Sn2CdZnO4 [P4/mmm] | SevenNet-l3i5 (machine-learned potential) (remark: without LO-TO splitting) | highest-frequency Γ mode without LO–TO splitting 252 cm⁻¹
BaYAs [I4/mmm] | PBEsol (remark: without LO-TO splitting) | highest-frequency Γ mode without LO–TO splitting 193 cm⁻¹
wurtzite AlAs [P6₃mc, hexagonal], (0001)-plane biaxial strain: +1% | GFN1-xTB (tight binding) (remark: without LO-TO splitting) | highest-frequency Γ mode without LO–TO splitting 339 cm⁻¹; vs experiment: unstrained AlAs (zinc blende, F-43m): highest zone-centre phonon 363 cm⁻¹ (Raman)
PtO₂, two-dimensional crystal | MACE-MPA-0+D3(BJ) (machine-learned potential) (remark: without LO-TO splitting) | highest-frequency Γ mode without LO–TO splitting 529 cm⁻¹
Nowotny–Juza LiZnP, lattice fixed to that of LiZnAs | vdW-DF-C09 (remark: without LO-TO splitting) | highest-frequency Γ mode without LO–TO splitting 354 cm⁻¹; vs experiment: unstrained LiZnP (F-43m): highest zone-centre phonon 363 cm⁻¹ (Raman scattering)
tetragonal Hf₂ZrSnS₈ [I4̄2m, tetragonal] | MACE-MPA-0+D3(BJ) (machine-learned potential) (remark: without LO-TO splitting) | highest-frequency Γ mode without LO–TO splitting 366 cm⁻¹
monoclinic ordered Ge₀.₇₅Sn₀.₂₅ [P2/m, monoclinic] | GFN1-xTB (tight binding) (remark: without LO-TO splitting) | highest-frequency Γ mode without LO–TO splitting 270 cm⁻¹
Ag3SBr [R3] | vdW-DF-cx (remark: without LO-TO splitting) | highest-frequency Γ mode without LO–TO splitting 282 cm⁻¹
PdPt3O3Te [Pm] | PBEsol (remark: without LO-TO splitting) | highest-frequency Γ mode without LO–TO splitting 587 cm⁻¹
rhombohedral ordered Mg₀.₅Zn₀.₅O [R3̄m, rhombohedral], (0001)-plane biaxial strain: -1% | MACE-MPA-0 (machine-learned potential) (remark: without LO-TO splitting) | highest-frequency Γ mode without LO–TO splitting 521 cm⁻¹
macedonite (PbTiO₃), (001)-plane biaxial strain: -2% | r²SCAN (remark: without LO-TO splitting) | highest-frequency Γ mode without LO–TO splitting 761 cm⁻¹; vs experiment: unstrained PbTiO3 (tetragonal perovskite, P4mm): highest zone-centre phonon 626.8 cm⁻¹ (ceramic, 300 K, unpolarised Raman)
SnGe2O6 [C222] | rigid-ion Morse (force field) (remark: without LO-TO splitting) | highest-frequency Γ mode without LO–TO splitting 1036 cm⁻¹
cubic RbI [Pm3̄m, cubic], lattice fixed to that of KI | LDA (remark: without LO-TO splitting) | highest-frequency Γ mode without LO–TO splitting 93 cm⁻¹; vs experiment: RbI (Fm-3m): highest zone-centre phonon 76 cm⁻¹ (film, far-infrared transmission)
orthorhombic ordered GeS₀.₇₅Se₀.₂₅ [Cmmm, orthorhombic] | PBE (remark: without LO-TO splitting) | highest-frequency Γ mode without LO–TO splitting 220 cm⁻¹
B1 GeC, under biaxial strain of +3% in the (001) plane, other dimensions fixed | r²SCAN (remark: doubtful; without LO-TO splitting) | highest-frequency Γ mode without LO–TO splitting 215 cm⁻¹
CuPt-ordered In₀.₅Ga₀.₅As, (0001)-plane biaxial strain: +2.4% | PET-OMat-S (machine-learned potential) (remark: without LO-TO splitting) | highest-frequency Γ mode without LO–TO splitting 228 cm⁻¹